Simulation summary

Calculations on fluorite-type LaH2 (Fm-3m) (at 2.5 GPa) with GGA-PBE yield a density of states within about 0.2 eV of the Fermi level of 0.309 states/eV per atom and a mean Fermi velocity of 5.190 10⁵ m/s. With GGA-PBEsol, we obtain for ordered Ta0.5Nb0.5W (F-43m) (on the lattice of TaW2Mo) a density of states within about 0.2 eV of the Fermi level of 0.613 states/eV per atom, a mean Fermi velocity of 7.600 10⁵ m/s, a Drude plasma energy (mean over directions) of 8.321 eV and a resistivity times mean free path, ρλ (mean over directions) of 6.424 10⁻¹⁶ Ω m². With GGA-PBEsol, we obtain for YHg (Pm-3m) a density of states within about 0.2 eV of the Fermi level of 1.173 states/eV per atom, a mean Fermi velocity of 3.191 10⁵ m/s, a shear modulus (Hill average) of 28.45 GPa, a Young's modulus (Hill average) of 75.68 GPa, an elastic constant C11 of 97.24 GPa and an elastic constant C12 of 62.60 GPa. With SCAN, we obtain for hexagonal close-packed Y (at 4 GPa) a density of states within about 0.2 eV of the Fermi level of 1.794 states/eV per atom and a mean Fermi velocity of 2.834 10⁵ m/s. With r2SCAN+D3(BJ), we obtain for GeHfTi (R3m) a density of states within about 0.2 eV of the Fermi level of 0.476 states/eV per atom and a mean Fermi velocity of 2.457 10⁵ m/s. With GGA-PBE, we obtain for D022 Ga3Nb (-1.5% biaxial strain in the (001) plane) a density of states within about 0.2 eV of the Fermi level of 0.170 states/eV per atom, a mean Fermi velocity of 3.541 10⁵ m/s, an energy relative to the unstrained cell of 7.328 meV/atom and a mean in-plane stress, positive in tension of -5.003 GPa. With GGA-PBE, we obtain for S2SbTa (P-6m2) a density of states within about 0.2 eV of the Fermi level of 0.314 states/eV per atom. Calculations on In (I4/mmm) (+1.2% uniaxial strain along [100]) with PBE+D3 yield a density of states within about 0.2 eV of the Fermi level of 0.454 states/eV per atom, a mean Fermi velocity of 14.65 10⁵ m/s, a Drude plasma energy (mean over directions) of 10.43 eV and a resistivity times mean free path, ρλ (mean over directions) of 7.143 10⁻¹⁶ Ω m². In experiments on unstrained In (I4/mmm), the plasma energy is 10.9 eV (unrestricted Drude plus two-Lorentz fit). Calculations on L12 Ni3Sn (Pm-3m) with GGA-PBEsol (remark: doubtful: the average over energy may be far from the value at the Fermi level itself, and can even change the other way) yield a density of states within about 0.2 eV of the Fermi level of 0.701 states/eV per atom. With GGA-PBEsol, we obtain for CN2Ta2V (P3m1) (on the lattice of Ta2NbCN2) a density of states within about 0.2 eV of the Fermi level of 0.537 states/eV per atom, a Drude plasma energy (mean over directions) of 3.529 eV, a Drude plasma energy (in the basal plane) of 4.245 eV, a Drude plasma energy (along c) of 1.151 eV, a resistivity times mean free path, ρλ (mean over directions) of 13.19 10⁻¹⁶ Ω m² and a resistivity times mean free path, ρλ (in the basal plane) of 9.096 10⁻¹⁶ Ω m². Calculations on vacancy-ordered double perovskite Cl6Cs2W with WC yield a density of states within about 0.2 eV of the Fermi level of 1.370 states/eV per atom. With RPBE, we obtain for Ag2AuSn (P3m1) a density of states within about 0.2 eV of the Fermi level of 0.304 states/eV per atom.